Calculated properties

Q: What does DFT (LDA) give for tetragonal YRu2GeAs in I4mm?
A: The calculated band gap is 0.0 eV.

Q: What does DFT-HSE06 give for SbNbO4 in Cmc21?
A: The calculated band gap is 3.3 eV.
When SbNbO4 (Pna21) is measured, the band gap is 3.1 eV (powder).

Task: estimate the DFT-HSE06 result for ε-Fe2N-type W2C.
Answer: calculated band gap 0.0 eV
Experimentally, W2C (hexagonal) has a band gap of 0 eV (a metal, no gap).

Q: What does DFT-HSE06 give for MgZrIrNi in F-43m?
A: The calculated band gap is 0.0 eV.

Q: What does DFT-PBEsol give for cubic ordered Na0.25Li0.75H in Pm-3m?
A: The calculated band gap is 3.3 eV.

Task: estimate the optPBE-vdW result for tetragonal CGe2 in I41/amd.
Answer: calculated band gap 0.0 eV

Task: estimate the TPSSh result for HfRuI6 in P-31m.
Answer: calculated band gap 2.1 eV

Task: estimate the DFT-r2SCAN result for orthorhombic Ba3GeO in Imma.
Answer: calculated band gap 0.2 eV
Experimentally, Ba3GeO (Pnma) has an optical gap of 0.58 eV (at an unstated temperature, by diffuse reflectance, on a polycrystal).